Calculated properties

PBE+U gives zinc-blende HgSe (No. 216) a shear modulus (Hill average) of 13.80 GPa, a Young's modulus (Hill average) of 37.36 GPa, an elastic constant C11 of 52.11 GPa, an elastic constant C12 of 37.64 GPa and an elastic constant C44 of 21.23 GPa. Measurements on it find a shear modulus of 14.8 GPa (isotropic average of measured elastic constants), a C11 of 62.2 GPa (zinc blende, 292 K, ultrasound), a C12 of 51 GPa (single crystal) and a C44 of 22 GPa (cubic).
MACE-MPA-0 (machine-learned potential) gives Ba2RuTaO6 (No. 123) a shear modulus (Hill average) of 71.40 GPa, a Young's modulus (Hill average) of 185.8 GPa, an elastic constant C11 of 269.3 GPa, an elastic constant C12 of 107.8 GPa, an elastic constant C13 of 116.0 GPa and an elastic constant C33 of 198.7 GPa.
MACE-MPA-0 (machine-learned potential) gives MgGeNAs (No. 156) a shear modulus (Hill average) of 36.51 GPa, a Young's modulus (Hill average) of 95.15 GPa, an elastic constant C11 of 157.2 GPa, an elastic constant C12 of 65.83 GPa, an elastic constant C13 of 36.67 GPa and an elastic constant C33 of 138.5 GPa.
PET-OMat-S (machine-learned potential) gives Cs2LiInCl6 (No. 123) a shear modulus (Hill average) of 10.77 GPa, a Young's modulus (Hill average) of 26.46 GPa, an elastic constant C11 of 44.46 GPa, an elastic constant C12 of 12.52 GPa, an elastic constant C13 of 8.45 GPa and an elastic constant C33 of 16.47 GPa.
Stillinger-Weber (force field) gives Hg5S2Se2Te (No. 160) a shear modulus (Hill average) of 18.13 GPa, a Young's modulus (Hill average) of 48.91 GPa, an elastic constant C11 of 76.85 GPa, an elastic constant C12 of 42.47 GPa, an elastic constant C13 of 40.05 GPa and an elastic constant C33 of 86.73 GPa.
MACE-MPA-0+D3(BJ) (machine-learned potential) predicts that AlIn2GaO6 (R3) has a shear modulus (Hill average) of 82.08 GPa, a Young's modulus (Hill average) of 214.9 GPa, an elastic constant C11 of 328.3 GPa, an elastic constant C12 of 160.3 GPa, an elastic constant C13 of 117.0 GPa and an elastic constant C33 of 263.7 GPa.
SevenNet-0 (machine-learned potential) gives chalcopyrite ZnGeAs2 a shear modulus (Hill average) of 17.26 GPa, a Young's modulus (Hill average) of 47.08 GPa, an elastic constant C11 of 74.20 GPa, an elastic constant C12 of 51.67 GPa, an elastic constant C13 of 48.59 GPa and an elastic constant C33 of 74.37 GPa.
SevenNet-l3i5 (machine-learned potential) gives WCrCuAl5 (P4/mmm) a shear modulus (Hill average) of 37.58 GPa, a Young's modulus (Hill average) of 104.4 GPa, an elastic constant C11 of 179.0 GPa, an elastic constant C12 of 166.5 GPa, an elastic constant C13 of 116.6 GPa and an elastic constant C33 of 250.1 GPa.
DFT (r2SCAN) gives Sc3GaN4 (No. 47) a shear modulus (Hill average) of 145.4 GPa, a Young's modulus (Hill average) of 355.9 GPa, a Poisson's ratio (Hill average) of 0.224, a longitudinal speed of sound in a polycrystal of 9.089 km/s and a transverse speed of sound in a polycrystal of 5.421 km/s.
PET-OMat-S (machine-learned potential) gives Sn4S5Se3 (No. 8) a shear modulus (Hill average) of 24.26 GPa and a Young's modulus (Hill average) of 59.00 GPa.
MACE-MPA-0 (machine-learned potential) predicts that TaNbN2 (No. 5) has a shear modulus (Hill average) of 174.3 GPa, a Young's modulus (Hill average) of 457.8 GPa, a highest zone-centre vibration of the computed cell of 583.3 cm⁻¹, an energy relative to the Imm2 order of -1.679 meV/atom, a Poisson's ratio (Hill average) of 0.313 and a longitudinal speed of sound in a polycrystal of 7.467 km/s.
MACE-MPA-0 (machine-learned potential) gives Al3PAs2 (I-4m2) a shear modulus (Hill average) of 37.79 GPa, a Young's modulus (Hill average) of 99.16 GPa, an elastic constant C11 of 148.0 GPa, an elastic constant C12 of 45.45 GPa, an elastic constant C13 of 72.27 GPa and an elastic constant C33 of 115.2 GPa.
PET-OMat-S (machine-learned potential) predicts that RuNiAl2 (P4/mmm) has a shear modulus (Hill average) of 96.65 GPa, a Young's modulus (Hill average) of 243.8 GPa, an elastic constant C11 of 265.6 GPa, an elastic constant C12 of 124.4 GPa, an elastic constant C13 of 114.4 GPa and an elastic constant C33 of 296.8 GPa.
PET-OMAD-S (machine-learned potential) gives Al4PAs3 (I-42m) a shear modulus (Hill average) of 37.26 GPa, a Young's modulus (Hill average) of 95.10 GPa, an elastic constant C11 of 103.8 GPa, an elastic constant C12 of 54.32 GPa, an elastic constant C13 of 54.40 GPa and an elastic constant C33 of 103.6 GPa.
MACE-MPA-0 (machine-learned potential) predicts that Ga4Te2SeS (No. 6) has a shear modulus (Hill average) of 13.75 GPa, a Young's modulus (Hill average) of 36.31 GPa, a Poisson's ratio (Hill average) of 0.320, a longitudinal speed of sound in a polycrystal of 3.350 km/s, a transverse speed of sound in a polycrystal of 1.724 km/s and an elastic Debye temperature of 187.2 K.
DFT (PBEsol) gives Zn4SeSTe2 (No. 10) a shear modulus (Hill average) of 32.66 GPa, a Young's modulus (Hill average) of 85.55 GPa, a Poisson's ratio (Hill average) of 0.310, a longitudinal speed of sound in a polycrystal of 4.241 km/s, a transverse speed of sound in a polycrystal of 2.227 km/s and an elastic Debye temperature of 274.1 K.
r2SCAN+rVV10 predicts that In3PAs2 (I-4m2) has a shear modulus (Hill average) of 30.36 GPa, a Young's modulus (Hill average) of 78.52 GPa, an elastic constant C11 of 111.2 GPa, an elastic constant C12 of 28.47 GPa and an elastic constant C13 of 50.17 GPa.
PBEsol+D3(BJ) predicts that Cd3ZnS4 (No. 215) (on the lattice of Cd3ZnSe4) has a shear modulus (Hill average) of 22.12 GPa, a Young's modulus (Hill average) of 55.13 GPa, an elastic constant C11 of 54.87 GPa, an elastic constant C12 of 26.93 GPa and an elastic constant C44 of 30.09 GPa.
DFT (PBEsol) predicts that TlGeI3 (Pm-3m) has a shear modulus (Hill average) of 12.28 GPa, a Young's modulus (Hill average) of 31.33 GPa, an elastic constant C11 of 55.38 GPa, an elastic constant C12 of 7.31 GPa, an elastic constant C44 of 7.55 GPa and a Poisson's ratio (Hill average) of 0.276.
DFT (LDA) predicts that CsCl-type CsAu has a shear modulus (Hill average) of 9.17 GPa, a Young's modulus (Hill average) of 24.07 GPa, an elastic constant C11 of 27.28 GPa, an elastic constant C12 of 18.49 GPa and an elastic constant C44 of 14.93 GPa.
GFN1-xTB (tight binding) predicts that Ga3P2As (P3m1) has a shear modulus (Hill average) of 35.35 GPa, a Young's modulus (Hill average) of 89.78 GPa, an elastic constant C11 of 117.8 GPa, an elastic constant C12 of 42.69 GPa, an elastic constant C13 of 34.86 GPa and an elastic constant C33 of 124.4 GPa.
DFT (r2SCAN) gives Pb2TeS (No. 123) a shear modulus (Hill average) of 28.04 GPa, a Young's modulus (Hill average) of 70.45 GPa, an elastic constant C11 of 85.22 GPa, an elastic constant C12 of 49.02 GPa and an elastic constant C13 of 10.51 GPa.
SevenNet-0 (machine-learned potential) predicts that Co6PtMn (No. 123) has a shear modulus (Hill average) of 53.91 GPa, a Young's modulus (Hill average) of 145.9 GPa, an elastic constant C11 of 215.3 GPa, an elastic constant C12 of 155.7 GPa, an elastic constant C13 of 138.6 GPa and an elastic constant C33 of 202.0 GPa.
Tersoff (force field) gives wurtzite SiGe (No. 186) a shear modulus (Hill average) of 56.95 GPa, a Young's modulus (Hill average) of 140.1 GPa, an energy relative to the Pmma structure of 1.65 meV/atom, a Poisson's ratio (Hill average) of 0.230, a Vickers hardness (empirical estimate) of 8.599 GPa and a longitudinal speed of sound in a polycrystal of 6.425 km/s.